compound & space group & case & method & remark & top optical phonon [cm-1] & observed \\
\hline
aluminum nitride (AlN) & F$\bar{4}$3m, No. 216 & [001]–[110] shear strain: +3.6% & PET-OMAD-S (machine-learned potential) & without LO-TO splitting & 656 & AlN (F-43m): highest zone-centre phonon 646 cm⁻¹ (film, infrared spectroscopic ellipsometry) \\
CuLiS & P6$_3$/mmc, No. 194 & - & vdW-DF2 & without LO-TO splitting & 318 & - \\
Cu$_3$GeN & Pm$\bar{3}$m, No. 221 & - & r2SCAN meta-GGA & without LO-TO splitting & 480 & - \\
ordered ZnS$_{0.75}$Se$_{0.25}$ & Pmm2, No. 25 & - & PET-MAD-S 1.6 (machine-learned potential) & without LO-TO splitting & 327 & - \\
TiSnO4 & I41/amd & - & BEEF-vdW & without LO-TO splitting & 846 & - \\
In$_2$Zn$_3$O$_6$ & R3m, No. 160 & - & DFT (PBEsol) & without LO-TO splitting & 700 & - \\
Zn$_2$NiSr & R3m, No. 160 & at the lattice parameters of SrNiCu$_2$ & PET-OMat-S (machine-learned potential) & without LO-TO splitting & 254 & - \\
Zn2TeSe & Cm & - & r2SCAN meta-GGA & without LO-TO splitting & 233 & - \\
CuNi$_2$Ru & P$\bar{6}$m2, No. 187 & (11$\bar{2}$0) in-plane biaxial strain of -0.5% & PET-OMat-S (machine-learned potential) & without LO-TO splitting & 284 & - \\
MgSn3 & Pm-3m & - & DFT (PBEsol) & without LO-TO splitting & 152 & - \\
Sn$_4$NiPd & P4/mmm, No. 123 & under 2 GPa & HSEsol & without LO-TO splitting & 189 & - \\
AgCa$_2$ & I4/mcm, No. 140 & - & PET-OMat-S (machine-learned potential) & without LO-TO splitting & 167 & - \\
strontium hexafluorozirconate (SrZrF$_6$) & P312, No. 149 & - & r2SCAN meta-GGA & without LO-TO splitting & 596 & - \\
InNi$_3$ & Pm$\bar{3}$m, No. 221 & uniaxially strained by +2.4% along [001], zero transverse strain & r2SCAN meta-GGA & without LO-TO splitting & 245 & - \\
CdRh$_5$ & P4/mmm, No. 123 & +2.4% uniaxial deformation along [110] & PET-OMAD-S (machine-learned potential) & without LO-TO splitting & 234 & - \\
Ga$_2$InP$_2$Sb & Imm2, No. 44 & -1.5% uniaxial deformation along [010] & r2SCAN meta-GGA & without LO-TO splitting & 340 & - \\
PtNa$_2$I$_6$ & R$\bar{3}$, No. 148 & uniaxially strained by +3% along [11$\bar{2}$0], zero transverse strain & HSE06+D3(BJ) & without LO-TO splitting & 189 & - \\
Ga$_2$Cd$_2$CaN$_4$ & Cm, No. 8 & - & DFT (PBEsol) & without LO-TO splitting & 682 & - \\
L12 MgAg$_3$ & - & - & HSE06 hybrid DFT & without LO-TO splitting & 210 & - \\
In2AlGaNAs3 & Cm & - & r2SCAN meta-GGA & without LO-TO splitting & 601 & - \\
Ga2AlBP4 & Amm2 & -3% uniaxial strain along [010] & r2SCAN+D4 & without LO-TO splitting & 646 & - \\
ordered In$_{0.5}$Ga$_{0.5}$As$_{0.75}$Sb$_{0.25}$ & P3m1, No. 156 & +1.6% uniaxial deformation along [1$\bar{1}$00] & PET-OMAD-S (machine-learned potential) & without LO-TO splitting & 240 & - \\
InCaBr$_3$ & Cmcm, No. 63 & - & r2SCAN meta-GGA & without LO-TO splitting & 209 & - \\
Zn$_5$CdMgSe$_7$ & R3m, No. 160 & - & HSE06 hybrid DFT & without LO-TO splitting & 327 & - \\
Al$_2$Ga$_3$Sc & P$\bar{3}$m1, No. 164 & - & MACE-MPA-0 (machine-learned potential) & doubtful: it relaxed to a cell whose proportions differ from the given one's by over 8%; without LO-TO splitting & 226 & - \\
WPd3In2 & P4/mmm & - & PET-OMat-S (machine-learned potential) & without LO-TO splitting & 167 & - \\
ordered Al$_{0.5}$Ga$_{0.5}$OCl & Pmm2, No. 25 & - & HSE06+D3 & without LO-TO splitting & 778 & - \\
HfLi$_2$Br$_6$ & P$\bar{3}$1m, No. 162 & - & r2SCAN+D3(BJ) & without LO-TO splitting & 277 & - \\
IGZO (InGaZnO$_4$) & R3m, No. 160 & -4.5% uniaxial deformation along [11$\bar{2}$0] & DFT (PBEsol) & without LO-TO splitting & 628 & - \\
γ-nickel orthosilicate & - & +1.6% biaxial strain parallel to (110), zero out-of-plane strain & SevenNet-0 (machine-learned potential) & without LO-TO splitting & 765 & unstrained Ni2SiO4 (Fd-3m): highest zone-centre phonon 848 cm⁻¹ (Raman) \\
Be$_2$Si$_2$P$_3$Bi & C2, No. 5 & - & PET-OMat-S (machine-learned potential) & without LO-TO splitting & 565 & - \\
MnMgC$_2$O$_6$ & R$\bar{3}$, No. 148 & - & DFT (PBEsol) & without LO-TO splitting & 1422 & - \\